DFT results

HSE06 hybrid DFT predicts that Mg4CuGa [C2/c, No. 15] has a density of states N(E) averaged over approximately EF ± 0.4 eV of 0.319 states/eV per atom.

r2SCAN meta-GGA predicts that Co2NiAl3 [P3m1] (remark: doubtful) has a second-order elastic constant C44 of 54.57 GPa, a Poisson's ratio (Voigt–Reuss–Hill average) of 0.372, a longitudinal sound velocity vl (polycrystalline) of 5.796 km/s, a transverse sound velocity vt of the polycrystalline aggregate of 2.616 km/s and a Debye temperature from elastic wave velocities of 378.4 K.

WC predicts that a (100)-oriented surface of HfO2 [P4_2/nmc, No. 137] (7.1 Å film) (remark: doubtful: the cells may differ in a second way, such as a distortion that only some of them made, so their differences needn't come from the stated change) has an IP of 5.86 eV.

PET-OMat-S (machine-learned potential) predicts that Ti2ZnAl [P4/mmm, No. 123] has a wavenumber of the lowest-lying optical phonon at the Brillouin zone centre (negative if imaginary) of 147.8 cm⁻¹.

DFT (PBEsol) gives Zr5TiZn6 [Cmmm, No. 65] a formation energy of -0.28 eV atom⁻¹.

r2SCAN meta-GGA predicts that a (010)-oriented surface of Ca2PtAu [P2_1/m, No. 11] (8.8 Å film) has a surface energy per unit area of 0.91 J m-2.

DFT (PBEsol) predicts that a substitutional cadmium impurity at the palladium site (CdPd) (site 2 of 3) in Ca4Pd3Sb8 [P-4m2, No. 115] (1 in 6) has a substitutional energy of 1.06 eV.

PET-OMat-S (machine-learned potential) gives BeAg2SnSe4 [I-4, No. 82] a second-order elastic constant C44 of 22.36 GPa, a Poisson's ratio (Voigt–Reuss–Hill average) of 0.344, a longitudinal sound velocity vl (polycrystalline) of 3.669 km/s, a transverse sound velocity vt of the polycrystalline aggregate of 1.790 km/s and a Debye temperature from elastic wave velocities of 204.3 K.

DFT (PBEsol) gives PtPd6Ag2 [C2/m] a cell volume per atom of 15.0 Å³ per atom.

HSE06 hybrid DFT gives the (100) surface of BaMn2Bi2 [I4/mmm] (6.8 Å film) (remark: not the ground state) a net spin moment of 1.55 Bohr magnetons per atom.

DFT (PBEsol) predicts that a (100)-oriented surface of Sc2Zn2Al [P4/mbm, No. 127] (10.1 Å film) has a surface energy per unit area of 1.58 J m-2.

HSE06 hybrid DFT gives a neutral native titanium interstitial (Ti_i) in Ti7Co3 [P6_3mc, No. 186] (40-atom cell, Ti-rich) (remark: doubtful: it includes the strain energy of another functional's geometry) a defect formation enthalpy ΔHf of 1.31 eV.

rev-vdW-DF2 gives a substitutional lead impurity at the bismuth site (PbBi) in ScTl2BiS4 [P2/m, No. 10] (1 in 4) (remark: doubtful: it includes the strain energy of another functional's geometry) a substitutional energy of 0.34 eV.

rVV10 gives AgP2F12 [P-1, No. 2] (remark: without LO-TO splitting) a highest phonon wavenumber at q = 0 (without LO–TO splitting) of 850 cm⁻¹.

r2SCAN meta-GGA gives a (100)-oriented surface of K2CN2 [C2/m, No. 12] (10.9 Å film) a calculated electronic band gap of 2.53 eV.

vdW-DF-cx gives a substitutional iridium impurity at the platinum site (IrPt) in 1T-PtSe2 (1 in 18) a density of states N(E) averaged over approximately EF ± 0.4 eV of 0.235 states/eV per atom.

r2SCAN meta-GGA gives MgMoO4 [P4/nbm, No. 125] a cell volume per atom of 10.7 Å³ per atom. In the lab, MgMoO4 (C2/m) shows a volume of 13.23 Å³/atom (293 K, diffraction).

r²SCAN+rVV10 predicts that a neutral missing selenium atom (VSe) (next to 3 Li, 2 Mn and 1 Sc) in Li2ScMnSe4 [P2/m, No. 10] (32-atom cell, from the pure elements) (remark: doubtful: it includes the strain energy of another functional's geometry) has a defect formation enthalpy ΔHf of 1.27 eV.

GFN1-xTB (tight binding) gives Ga substituting for Ge (next to 1 C) in Ge5Si9C2 [Pmm2] (1 in 20) a density of states N(E) averaged over approximately EF ± 0.4 eV of 0.141 states/eV per atom.

HSE06 hybrid DFT gives Ta3W4 [I4/mmm, No. 139] a density of states N(E) averaged over approximately EF ± 0.2 eV of 0.462 states/eV per atom.

HSE06 hybrid DFT gives a (100)-oriented surface of TlHBr2 [I4/mcm, No. 140] (3.7 Å film) a surface energy per unit area of 0.10 J m-2.

r²SCAN+SOC gives RhPd8 [I4/mmm, No. 139] a cell volume per atom of 14.8 Å³ per atom.

HSE06 hybrid DFT predicts that Cd2ZnS2Te [Imm2, No. 44] has a calculated electronic band gap of 1.41 eV.

BEEF-vdW predicts that a (100)-oriented surface of CaCu9Cd2 [P4/mbm, No. 127] (12.4 Å film) (remark: doubtful: it includes the strain energy of another functional's geometry) has a surface energy per unit area of 1.13 J m-2.